When D019 Ni$_3$Sn is calculated with r2SCAN meta-GGA, the ρ$_{ph}$(300 K) in the ab plane is 17.22 μΩ-cm, the 300 K lattice-scattering resistivity along c is 7.019 μΩ-cm, the electron-phonon coupling strength λ is 0.161 and the electronic mean free path at T = 300 K is 12.27 nm. As measured, Ni3Sn (P63/mmc) has a resistivity of 6.5 μΩ cm (single crystal, 300 K, resistivity with current along c).

When LaLu$_2$Zn [P4mm] (in the unit cell of LaSc$_2$Zn) is calculated with r2SCAN meta-GGA, the ρ$_{ph}$(300 K) in the ab plane is 66.36 μΩ-cm, the 300 K lattice-scattering resistivity along c is 138.1 μΩ-cm, the electron-phonon coupling strength λ is 0.734 and the electronic mean free path at T = 300 K is 2.201 nm.

We ran r2SCAN meta-GGA on VWRuC [P$\bar{6}$m2] and found that its ρ$_{ph}$(300 K) in the ab plane is 33.72 μΩ-cm, its 300 K lattice-scattering resistivity along c is 41.12 μΩ-cm, its electron-phonon coupling strength λ is 0.646 and its electronic mean free path at T = 300 K is 3.151 nm.

We ran r2SCAN meta-GGA on Cu$_2$GaZn$_3$ [P$\bar{4}$m2] and found that its ρ$_{ph}$(300 K) in the ab plane is 6.506 μΩ-cm, its 300 K lattice-scattering resistivity along c is 7.083 μΩ-cm, its electron-phonon coupling strength λ is 0.508 and its electronic mean free path at T = 300 K is 11.75 nm.

We ran r2SCAN meta-GGA on scandium phosphide [P6$_3$/mmc] and found that its ρ$_{ph}$(300 K) in the ab plane is 23.35 μΩ-cm, its 300 K lattice-scattering resistivity along c is 32.54 μΩ-cm, its electron-phonon coupling strength λ is 0.114 and its electronic mean free path at T = 300 K is 24.02 nm.

We ran DFT (PBEsol) on Mo2AuC [R-3m] (on the lattice of Nb2AuC) and found that its ρ$_{ph}$(300 K) in the ab plane is 44.72 μΩ-cm, its 300 K lattice-scattering resistivity along c is 39.74 μΩ-cm, its electron-phonon coupling strength λ is 0.796 and its electronic mean free path at T = 300 K is 2.601 nm.

We ran r2SCAN meta-GGA on TaNbN [P$\bar{3}$m1] and found that its ρ$_{ph}$(300 K) in the ab plane is 22.22 μΩ-cm, its 300 K lattice-scattering resistivity along c is 14.62 μΩ-cm, its electron-phonon coupling strength λ is 0.591 and its electronic mean free path at T = 300 K is 5.653 nm.

We ran r2SCAN meta-GGA on Zr$_2$PdIn [P4/mmm] and found that its ρ$_{ph}$(300 K) in the ab plane is 31.70 μΩ-cm, its 300 K lattice-scattering resistivity along c is 25.30 μΩ-cm, its electron-phonon coupling strength λ is 0.495 and its electronic mean free path at T = 300 K is 5.035 nm.